First-principles data

Calculations on N substituting for S (site 4 of 4) in TaMo3S8 [P-6m2] (12.5% N) with r2SCAN yield a density of states within about 0.4 eV of the Fermi energy of 0.064 states/eV per atom. Calculations on a neutral germanium vacancy defect (next to 3 Ge and 1 Sn) in ordered Sn0.25Ge0.75 [P63mc, hexagonal] (32-site supercell) with PBEsol yield a density of states within about 0.4 eV of the Fermi energy of 0.166 states/eV per atom. Calculations on an aluminum-on-silicon substitution in PdPtSi [I-4m2, tetragonal] (1 in every 8 substituted) with optB88-vdW yield a density of states within about 0.4 eV of the Fermi energy of 0.370 states/eV per atom. With r2SCAN, we obtain for 3R-silver nickel oxide a density of states within about 0.4 eV of the Fermi energy of 0.394 states/eV per atom, a spin polarization near the Fermi level of 99.33 % and a highest spin moment of any atom of 0.992 μ_B. Experimentally, AgNiO2 (2H delafossite, charge-ordered tripled cell, P6322) has an ordered moment of 1.552 μB (for Ni, 4 K, neutron powder diffraction). With LDA, we obtain for Ga substituting for C in Ge5C [I-4m2] (1 in 5) a density of states within about 0.4 eV of the Fermi energy of 0.142 states/eV per atom. Calculations on ordered Sn0.1Si0.4Ge0.5 [R3m, rhombohedral] with r2SCAN yield a density of states within about 0.4 eV of the Fermi energy of 0.051 states/eV per atom. Calculations on SnC2Si9 [Cm] with PBEsol yield a density of states within about 0.4 eV of the Fermi energy of 0.282 states/eV per atom. With PBE, we obtain for Al substituting for Zn in MgZn [P63/mmc] (5.56% Al) a density of states within about 0.4 eV of the Fermi energy of 0.328 states/eV per atom.